Calculated properties

crystal & symmetry & system & theory & result & observed \\
\hline
CuPt-ordered InAs0.5Sb0.5 & - & - & WC & computed band gap 0.00 eV & InAs0.5Sb0.5 (alloy, zinc blende, F-43m): band gap = 0.11 eV (film, 5 K, magneto-infrared transmission) \\
BiAlO3 & R3m & biaxially strained by +0.5% in the (0001) plane & DFT (LDA) & computed band gap 2.08 eV & - \\
GaAl2NP2 & P3m1 & - & PET-MAD-S 1.6 (machine-learned potential) & shear modulus (Hill average) 57.52 GPa; Young's modulus (Hill average) 144.7 GPa; elastic constant C11 169.0 GPa; elastic constant C12 53.69 GPa; elastic constant C13 55.37 GPa; elastic constant C33 241.5 GPa & - \\
ordered WS0.75Se1.25 & Cm & ε_[010] = +3%, uniaxial & GFN1-xTB (tight binding) & energy relative to the unstrained cell 8.568 meV/atom; uniaxial stress, positive in tension 4.864 GPa & - \\
Sr2HfSnO6 & I4/m & ε_[110] = +2%, uniaxial & WC & lowest optical phonon at the zone centre (negative if imaginary) -88.88 cm⁻¹ & - \\
InBGe & P63/mmc & - & r²SCAN+SOC & volume 18.7 Å³/atom & - \\
ordered AlAs0.8Sb0.2 & I-4m2 & biaxially strained by +0.5% in the (001) plane & HSEsol & computed band gap 1.76 eV & - \\
RuNi3Si8 & Cmmm & - & DFT-PBEsol & volume 13.5 Å³/atom & - \\
LaOBiS2 & - & sheet, +3% biaxial strain in its plane & DFT-PBEsol & computed smallest direct gap 0.906 eV & - \\
silver indium selenide & P3m1 & - & revPBE & density of states within about 0.2 eV of the Fermi level 0.176 states/eV per atom & - \\
Ti2NbN3 & C2/m & biaxially strained by -1% in the (001) plane & DFT-PBEsol & computed band gap 0.00 eV & - \\
PbPtSe4 & - & free-standing 2D crystal & DFT-PBE & electron affinity 5.25 eV & - \\